[DFT-PBEsol] cubic Mn2ZnGa (Fm-3m): electronic DOS in a window of about ±0.4 eV centered on the Fermi energy = 0.708 states/eV per atom, spin polarisation near the Fermi level = -49.25 %, maximum local spin moment = 2.328 Bohr magnetons
[DFT-PBEsol] cubic lead polonide (001) (Fm-3m), 9.9 Å slab: calculated bandgap energy = 0.5 eV
[DFT-HSE06] RhPoBr, V(Br)^× defect in a sheet, 36-atom simulation cell: ionisation energy = 4.6 eV
[DFT-PBEsol] Fe5Si (P4/mmm) (remark: doubtful: it relaxed to a cell whose proportions differ from the given one's by over 8%): volume per atom = 11 Å^3/atom
[HISS] tetragonal FrAuI2Cl (100) (I4/mmm), 16.2 Å slab: calculated bandgap energy = 2.0 eV
[DFT-PBEsol] Ba2SrAl2As4 (P-1), neutral Al vacancy, 36-atom cell (remark: doubtful): total spin magnetic moment of the cell = 0.500 Bohr magnetons, maximum local spin moment = 0.054 Bohr magnetons
[r2SCAN+rVV10] monoclinic In7PdSb8 (Cm), closely spaced impurity pair (remark: doubtful): pair interaction energy E_int (negative values indicate attraction) = -0.054 eV
[DFT-r2SCAN] monoclinic ordered InP0.6As0.4 (100) (C2), 14.1 Å slab: calculated smallest direct gap = 1.139 eV [lab value: InP0.6As0.4 (alloy, F-43m): band gap 0.93 eV (film, 4 K, photoluminescence)]